Calculated properties

tetragonal Pd29Se4 (palladium selenide) [P-42m] / r2SCAN+rVV10 / heat of formation -0.07 eV per atom
monoclinic titanium pyrophosphate (TiP2O7) [P2_1/c], (12-1) facet / r2SCAN+rVV10 (remark: about 0.4 eV more on a face of like energy) / semilocal ionization energy 10.37 eV / electron affinity χ from a semilocal functional 6.89 eV
delafossite AgRhO2, elements: metals / r2SCAN meta-GGA / lowest E_f (antisite pair) 3.46 eV
orthorhombic SrCaSn2O6 (strontium calcium tin oxide) [Pmc2_1] / r2SCAN+rVV10 / calculated Eg 2.94 eV
monoclinic NaPt8 intermetallic [C2/m], (001) facet / r2SCAN meta-GGA / surface energy per unit area 1.13 J m⁻²
AuCu3-type ScIn3 [Pm-3m] / r2SCAN meta-GGA / V/N 22.6 Å³/atom [measured: volume = 22.18 Å³/atom (diffraction)]
monoclinic Ni2Pt4AgAu3 intermetallic [C2/m] / r2SCAN+rVV10 / V/N 15.0 Å³/atom
hexagonal Sm3NiAl3Si2 (samarium nickel aluminum silicide) [P-62m] / r2SCAN meta-GGA (remark: 4f moments left out) / magnetization M 0.00 μ_B/atom
triclinic WO(PO4)F [P-1] / HSE06+D3 / heat of formation -2.24 eV per atom
Ni8Cu3Ga4Ge4 [Amm2], (001) surface, slab: large / RPBE / RPBE adsorption energy of H -0.27 eV / adsorption energy of CH3 calculated with the RPBE functional 0.95 eV / relative adsorption energy Ead(H) − Ead(CH3) at the RPBE level -1.23 eV
cubic SrPb2Ir3O11 (strontium lead iridium oxide) [Pn-3], neutral point defect v_O / r2SCAN meta-GGA / vacancy-induced Δμ_tot 0.03 Bohr magnetons
MgCo8CdB8 [Pmmn] / r2SCAN meta-GGA / calculated Eg 0.00 eV
V4Mn3Co [R-3m] / r2SCAN meta-GGA / density 7.30 g/cc / cohesion energy 4.28 eV per atom / electronic density of states at the Fermi level N(EF) 0.415 per eV per atom
NaTiW5Si12N24 [Pm] / r2SCAN+rVV10 / elongation ratio of the Wulff shape 1.03 / flatness of the equilibrium crystal shape 10.09 / area fraction of the dominant facet family in the Wulff shape 84 % / weighted surface energy of the Wulff shape 0.68 J m⁻² / particle sphericity from the Wulff construction 0.44
orthorhombic lithium carbide (Li2C2) [Immm] / HISS / calculated Eg (HISS) 5.15 eV / calculated HISS minimum direct gap minus fundamental gap 0.07 eV
orthorhombic Ca7Sn3O2 (calcium tin oxide) [Cmmm] / r2SCAN meta-GGA / heat of formation -1.54 eV per atom
tetragonal Tl2Cd5Te8 (thallium cadmium telluride) [I-4m2], (112) facet / r2SCAN+rVV10 / surface energy per unit area 0.35 J m⁻²
tetragonal rubidium niobate (RbNbO3) [P4mm], (110) facet / r2SCAN meta-GGA / surface energy per unit area 0.60 J m⁻²
tetragonal silver bismuth tetraiodide (AgBiI4) [P4_122] / r2SCAN+rVV10 / incompressibility 16 GPa
monoclinic NbV3O10 (niobium vanadium oxide) [P2_1] / r2SCAN meta-GGA / shear modulus of elasticity 36 GPa / Young's modulus E 81 GPa
NiTi7V7O24(PO4) [P1] / r2SCAN+U / density 3.83 g/cc / energy above the convex hull of competing phases 84 meV atom⁻¹
tetragonal RuW5N6 (ruthenium tungsten nitride) [I4/mmm] / r2SCAN meta-GGA / density 13.46 g/cc / energy above the convex hull of competing phases 133 meV atom⁻¹ / cohesion energy 6.58 eV per atom / electronic density of states at the Fermi level N(EF) 0.37 per eV per atom
rhombohedral BeB4ON4 [R3m] / HSEsol / heat of formation -1.65 eV per atom
triclinic Hf2GeSiO8 [P-1] / r2SCAN meta-GGA / magnetization M 0.00 μ_B/atom
KTi2S4 [P21/m] / r2SCAN meta-GGA / density 2.70 g/cc / energy above the convex hull of competing phases -21 meV atom⁻¹ / cohesion energy 4.80 eV per atom / electronic density of states at the Fermi level N(EF) 0.36 per eV per atom
Ca(N3)2 [Fddd] / HSE06 hybrid DFT / calculated Eg 4.77 eV
MAB phase Mo2AlB2 [Cmmm] / DFT-LDA / magnetization M 0.00 μ_B/atom
orthorhombic Cs2Rb3Na2Ag8V5O20 [I222] / r2SCAN+rVV10 / V/N 15.8 Å³/atom
triclinic Sr16Bi8Sc7RhO48(110) [P-1] / r2SCAN meta-GGA (remark: may be polar) / surface energy per unit area 1.19 J m⁻²
hexagonal Tl2Si4O9 [P6_3/m] / DD-r2SCANH with spin-orbit coupling / calculated Eg 5.41 eV
BaLa2O4 [Fd-3m], face: (1 0 0) / r2SCAN+rVV10 / E_surf of the energetically most favourable (100) termination 0.86 J m⁻²
half-Heusler ThPtSn(100) / r2SCAN+rVV10 / semilocal ionization energy 4.34 eV / electron affinity χ from a semilocal functional 3.47 eV